When monoclinic AlTaO4 (aluminium tantalate) (C2/m, #12) is calculated with HSE06@PBE, the calculated min. direct gap is 6.250 eV.
We ran r2SCAN+rVV10 on In2SeS (R3m) and found that its calculated band gap E_g is 1.0 eV.
We ran MACE-MPA-0 (machine-learned potential) on B3Al2Sb5 (C2) and found that its V/N is 22 Å³/atom.
We ran PET-OMat-S (machine-learned potential) on tetragonal Fe2CeDySi2 (P4mm, #99) ((001) in-plane biaxial strain of +1%) and found that its V/N is 18 Å³/atom.
We ran MACE-MPA-0 (machine-learned potential) on MnRuPtNi9 (P4mm) (remark: without LO-TO splitting) and found that its highest Γ-point phonon frequency is 239 cm^-1.
We ran WC on rhombohedral Nb2AgLiO6 (R3, #146) (remark: doubtful) and found that its electron band mass is 2.08 m₀.
When InTaSe4 (P-6m2) is calculated with r2SCAN+D3(BJ), the V/N is 24 Å³/atom.
When cubic Cr3AsF12 (Im-3m, #229) is calculated with PBE+U, the largest local spin magnetic moment μ_spin is 2.910 μB.
We ran MACE-MPA-0 (machine-learned potential) on orthorhombic FeNbO4 (iron orthoniobate) (Cmcm, #63) and found that its bulk modulus B_0 is 75 GPa.
When monoclinic ordered Ge0.5Si2.5N4 (Pm, #6) ((010) in-plane biaxial strain of +1.5%) is calculated with PET-MAD-S 1.6 (machine-learned potential), the V/N is 11 Å³/atom.
We ran DFT-PBEsol on rhombohedral Fe6LiGe4 (R-3m, #166) ((0001) in-plane biaxial strain of -0.75%) and found that its largest local spin magnetic moment μ_spin is 1.594 μB, its ΔE vs. the undeformed cell is 1.747 meV atom⁻¹ and its mean biaxial stress (tension positive) is -3.006 GPa.
When NiCo2S4 (Fd-3m) (-3.6% biaxial strain in the (110) plane) is calculated with DFT-PBEsol, the V/N is 13 Å³/atom.
When orthorhombic ordered HgTe0.75S0.25 (Cmmm, #65) is calculated with r2SCAN+rVV10 (remark: doubtful: it includes the strain energy of another functional's geometry), the heat of formation is 0.1 eV atom⁻¹.
When tetragonal FeCdMg2O4 (P4/mmm, #123) (P = 2.5 GPa) is calculated with DFT-PBEsol, the V/N is 11 Å³/atom.
When tetragonal ZrPbSr2O6 (P4/mmm, #123) is calculated with revPBE (remark: doubtful: it includes the strain energy of another functional's geometry), the heat of formation is -2.3 eV atom⁻¹.
We ran PBE+D3(BJ) on CaBr2 (P-3m1) and found that its static dielectric constant ε_0 is 6.
We ran DFT (LDA) on zinc-blende ZnS (F-43m) (-1.2% biaxial strain in the (001) plane) and found that its directionally averaged hole effective mass (harmonic mean) is 0.350 m₀, its ΔE vs. the undeformed cell is 1.700 meV atom⁻¹ and its mean biaxial stress (tension positive) is -1.258 GPa. Experimentally, unstrained ZnS (zincblende, F-43m) has a hole mass of 0.59 m_e (300 K).
We ran rVV10 on trigonal ScGe2SbTe5 (P3m1, #156) and found that its minimum optical phonon frequency ω_min at the Γ point (imaginary modes negative) is 11.24 cm^-1.
We ran DFT-PBE on GaBiO4 (P3121) and found that its calculated band gap E_g is 1.0 eV.
We ran PBE+D3(BJ) on SbVSe4 (P-6m2) and found that its calculated density is 6.067 g/cm^3, its mean nearest-neighbour (NN) spacing is 2.653 Å, its a-axis lattice constant is 3.469 Å, its c-axis lattice parameter is 12.84 Å and its Se-site bond length averaged over the 3 nearest neighbours is 2.653 Å.
We ran hybrid DFT (HSE06) on a 2D sheet of MoS2 (molybdenum(IV) sulfide) (uniaxial ε = +3% along the shortest lattice translation) (remark: doubtful: it includes the strain energy of another functional's geometry) and found that its ΔE vs. the undeformed cell is 8.143 meV atom⁻¹.
We ran DFT-PBE on orthorhombic TaY3O7 (Cmcm, #63) ((001) in-plane biaxial strain of -2%) (remark: doubtful) and found that its electron band mass is 1.66 m₀.
When wurtzite indium(III) arsenide ((0001) in-plane biaxial strain of -2%) is calculated with DFT-PBEsol, the strain perpendicular to the (0001) plane is 1.169 %.
When AlF3 (Pm-3m) (+1.5% biaxial strain in the (111) plane) is calculated with PBE+D3(BJ), the V/N is 12 Å³/atom. As measured, unstrained AlF3 (R-3c) has a volume of 10.92 Å³/atom (diffraction).
We ran GFN1-xTB (tight binding) on monoclinic ordered W0.25Mo0.75SSe (Pm, #6) (remark: doubtful: it relaxed to a cell whose proportions differ from the given one's by over 8%) and found that its V/N is 19 Å³/atom.
When BaSrTi2O6 (Amm2) (+1% biaxial strain in the (010) plane) is calculated with rigid-ion Morse (force field) (remark: doubtful), the V/N is 13 Å³/atom.
We ran AM05 on wurtzite indium(III) nitride (uniaxially strained by -1.5% along [0001], zero transverse strain) and found that its ΔE vs. the undeformed cell is 2.574 meV atom⁻¹ and its tension-positive uniaxial stress is -3.316 GPa.
We ran DFT-PBE on tetragonal Pd4Se (P-421c, #114) (+1.5% uniaxial strain parallel to [001]) and found that its V/N is 16 Å³/atom.
When α-Ta2C (P-3m1) (at 15 GPa) is calculated with DFT (LDA), the calculated band gap E_g is 0.0 eV. Experiment gives Ta2C (P-3m1) at ambient pressure a band gap of 0 eV (a metal, no gap).
When orthorhombic GaCsSeTe (Fmmm, #69) is calculated with DFT-PBE, the calculated min. direct gap is 1.714 eV.
When FePd (R-3m) is calculated with MEAM (force field), the V/N is 14 Å³/atom.
We ran HSE06@PBE on a 2D sheet of BiSb3Te6 and found that its calculated min. direct gap is 1.270 eV.